First-principles data

We ran r²SCAN on BeCd2Zn2Se5 (No. 44) and found that its hole conductivity effective mass (directional harmonic mean) is 0.302 mₑ.
When Zn2SiO4-III (No. 62) ((010) biaxial strain, ε = +1%) is calculated with DFT-LDA, the calculated Eg is 2.71 eV. In the lab, unstrained Zn2SiO4 (willemite, R-3) shows a band gap of 5.4 eV.
We ran HSE on Mg2Sc2MoWO8 (C2/m) (+1.5% uniaxial strain along [010]) (remark: not the ground state; without LO-TO splitting) and found that its ω_max(Γ) is 657 1/cm.
When Zn3In (I4/mmm) is calculated with r2SCAN+SOC, the mean atomic volume is 17.1 Å3/atom.
When Cu5As (Cmmm) is calculated with rMS-RPBEl (remark: doubtful: it includes the strain energy of another functional's geometry), the formation energy per atom is 0.00 eV per atom.
We ran GGA-PBEsol on Cs2KMoBrF5 (No. 107) ((001) biaxial strain, ε = +1.5%) and found that its mean atomic volume is 23.7 Å3/atom.
We ran HSE06+D3(BJ) on SnPtS2Se2 (No. 164) ((0001)-plane biaxial strain: +2%, cell clamped out of plane) and found that its calculated Eg is 0.50 eV.
We ran DFT-LDA on SiTe (No. 36) ((010)-plane biaxial strain: -3%, cell clamped out of plane) (remark: doubtful: the gap is so narrow that the bands may be crossed or inverted) and found that its calculated Eg is 0.11 eV. Experiment gives unstrained SiTe (amorphous) an optical gap of 1.24 eV (mobility edge to mobility edge transition, pump-probe reflectivity).
We ran GFN1-xTB (tight binding) on TiPtS2Se2 (No. 164) (P = 6 GPa) (remark: doubtful: it relaxed to a cell whose proportions differ from the given one's by over 8%) and found that its lowest ω_opt(Γ) (< 0 if imaginary) is 45.39 1/cm.
When PdS2Cl2 (No. 12) is calculated with rVV10 (remark: doubtful), the Γ-point frequency of the computational cell's topmost phonon branch is 416.5 1/cm.
We ran GGA-PBEsol on KLi2SbS4 (No. 121) (strained +1.5% in shear between [110] and [001]) (remark: without LO-TO splitting) and found that its ω_max(Γ) is 373 1/cm.
We ran r²SCAN on trigonal Li2ZrF6 and found that its mean atomic volume is 10.9 Å3/atom. As measured, it has a volume of 11.09 Å³/atom (diffraction).
We ran GGA-PBEsol on In2GaAl2N5 (R3m) (+2% uniaxial strain along [1-100], other dimensions held) (remark: doubtful) and found that its mean high-frequency relative permittivity is 6.596 and its isotropically averaged refractive index n(λ → ∞) is 2.568.
We ran GGA-PBEsol on PdGa2 (Fm-3m) and found that its bulk modulus B0 is 109 GPa.
When Ba2MgV2O8 (R-3m) is calculated with r²SCAN, the formation energy per atom is -2.85 eV per atom.
We ran TASK on Ge (P43212) and found that its calculated Eg is 1.02 eV.
When BaSi2 (No. 212) ((111) biaxial strain, ε = +2%) is calculated with MACE-MPA-0 (machine-learned potential), the mean atomic volume is 26.0 Å3/atom. In experiments on unstrained BaSi2 (P-3m1), the volume is 25.20 Å³/atom (diffraction).
When WPt2 (No. 71) (P = 4 GPa) is calculated with HSE (remark: without LO-TO splitting), the ω_max(Γ) is 199 1/cm.
When Cu2ZnSiS2Te2 (No. 5) ((001) biaxial strain, ε = +1.5%) is calculated with r2SCAN+D4+SOC, the mean atomic volume is 21.9 Å3/atom.
When Ti3Si4C7 (No. 160) is calculated with RS-DDH+SOC, the calculated Eg is 1.32 eV.
We ran HSE on RuCu3Ni2 (No. 156) (remark: doubtful) and found that its formation energy per atom is 0.10 eV per atom.
We ran HSE03 on Nb6RhAu (Pm-3) and found that its Hill-averaged Poisson ratio is 0.317, its polycrystalline longitudinal elastic wave velocity vl is 5.621 km/s, its polycrystalline shear wave velocity is 2.909 km/s and its Debye characteristic temperature from elastic data is 375.5 K.
We ran r2SCAN+D3(BJ)-ATM on KAlGeO4 (No. 82) and found that its low-frequency dielectric constant is 5.4.
We ran GGA-PBEsol on baddeleyite TiO2 ((001) biaxial strain, ε = +1.5%) and found that its lowest ω_opt(Γ) (< 0 if imaginary) is 139.3 1/cm.
We ran HSE on Fr3Cs3H2Br4 (No. 12) and found that its calculated minimum vertical band gap is 3.763 eV.
We ran r²SCAN on CdHgZn2Se4 (No. 8) and found that its mean atomic volume is 25.8 Å3/atom.
When Ni2SnPbO6 (No. 146) is calculated with rev-vdW-DF2+U, the largest local spin magnetic moment μ_spin is 1.758 Bohr magnetons.
We ran r2SCAN+D3(BJ)-ATM on ScAlPAs (No. 160) and found that its mean atomic volume is 24.2 Å3/atom.
When YZn2AlGa (F222) is calculated with MACE-MPA-0 (machine-learned potential), the mean atomic volume is 18.5 Å3/atom.
We ran rVV10 on PTe (No. 139) and found that its mean atomic volume is 26.8 Å3/atom.
When TeO3 (R-3c) is calculated with r²SCAN, the a-axis lattice constant is 4.936 Å, the cell length c is 13.06 Å, the mass density is 6.349 g/cm3, the mean nearest-neighbour distance is 1.914 Å and the average nearest-neighbor distance around Te (CN = 6) is 1.914 Å. When it is measured, a = 4.901, c = 13.03 Å (powder X-ray diffraction) and the density is 5.1 g/cm³.
When Hf2CrIn (No. 123) (uniaxially strained by +0.8% along [100]) is calculated with r²SCAN (remark: without LO-TO splitting), the ω_max(Γ) is 217 1/cm.